Calculations on a (0001) slab of Al (~14 Å thick, outermost Al replaced by Ag) with rMS-RPBEl yield a workfunction of 4.36 eV.

Calculations on the W$_2$Co$_3$Ni$_3$(10$\bar{1}$0) surface (R32) (film 7.7 angstroms in thickness) with DFT (r2SCAN) (remark: doubtful) yield a workfunction of 4.71 eV.

Calculations on a (110) film of MoCr (about 10 Å thick, with Ti for the outermost Cr) with hybrid DFT (HSE06) yield a workfunction of 4.97 eV.

With DFT (LDA), we obtain for the ZrTiSn(10$\bar{1}$0) surface (P$\bar{6}$2m) (film 12.9 angstroms in thickness) a workfunction of 3.58 eV.

Calculations on the BaPtIn$_3$(1 0 0) surface (P4/nmm) (film 7.2 angstroms in thickness) with vdW-DF3-opt1 yield a workfunction of 3.81 eV.

When Pt (Fm-3m) is measured, the work function is 5.4 eV ((110) face). Calculations on the Pt(1 1 0) surface (I4/mmm) (film 11.9 angstroms in thickness) with DFT (LDA) yield a workfunction of 5.97 eV.

Calculations on the PdBiTe(0 0 1) surface (P2$_1$3) (film 13.3 angstroms in thickness) with DFT-PBEsol yield a workfunction of 4.40 eV.

With hybrid DFT (HSE06), we obtain for the In$_3$Te(1 1 0) surface (Pnma) (film 8.8 angstroms in thickness) (remark: doubtful) a workfunction of 3.80 eV.

Calculations on the La$_3$Ru$_2$Cu$_4$(0 0 1) surface (C2/m) (film 8.0 angstroms in thickness) with optB86b-vdW yield a workfunction of 3.51 eV.

With DFT (r2SCAN), we obtain for the Hf$_3$TiP$_4$(11$\bar{2}$0) surface (P3m1) (film 9.0 angstroms in thickness) a workfunction of 4.00 eV.

Calculations on the (101) surface of Ca3Ag2 (P4/mbm) (11.4 Å film) with DFT (LDA) yield a workfunction of 3.02 eV.

With DFT (r2SCAN), we obtain for the RhPtNi$_2$(1 0 0) surface (I$\bar{4}$m2) (film 5.5 angstroms in thickness) a workfunction of 4.97 eV.

Calculations on the ScZr$_2$Ni$_2$(1 0 1) surface (P4/mbm) (film 10.4 angstroms in thickness) with DFT (LDA) yield a workfunction of 3.71 eV.

Calculations on the Fe$_4$Pd$_4$Ni$_5$(1 0 0) surface (I4/m) (film 14.0 angstroms in thickness) with AM05 yield a workfunction of 4.29 eV.

With DFT-PBEsol, we obtain for the (100) surface of Pr2O2Te (I4/mmm) (5.9 Å film) a workfunction of 3.16 eV.

With r2SCAN+SOC, we obtain for the TaAu$_5$(1 1 0) surface (P4/mmm) (film 8.2 angstroms in thickness) a workfunction of 4.87 eV.